DFT results

compound & symmetry & functional & calculated band gap [eV] & observed \\
\hline
CsLi$_{2}$AcF$_{6}$ & Fm$\bar{3}$m, cubic & HSE06 & 7.61 & - \\
AgAuAl$_{2}$Te$_{4}$ & I$\bar{4}$, tetragonal & DD-r²SCANH with spin-orbit coupling & 1.55 & - \\
CdHSCl & Pmn21 & r2SCAN & 2.31 & - \\
Na$_{5}$BiMo$_{4}$O$_{16}$ & I4$_{1}$/a, tetragonal & HSE06 & 4.60 & - \\
CsPbF$_{3}$ & R3c, rhombohedral & HSE06 & 4.75 & - \\
LiGe$_{2}$N$_{3}$ & Cmc2$_{1}$, orthorhombic & DD-r²SCANH with spin-orbit coupling & 5.13 & band gap 4.16 eV \\
Ba$_{4}$SbAsO & I4mm, tetragonal & HSE06 & 1.20 & - \\
TcSO$_{6}$F & P2$_{1}$/c, monoclinic & HSE06 & 4.37 & - \\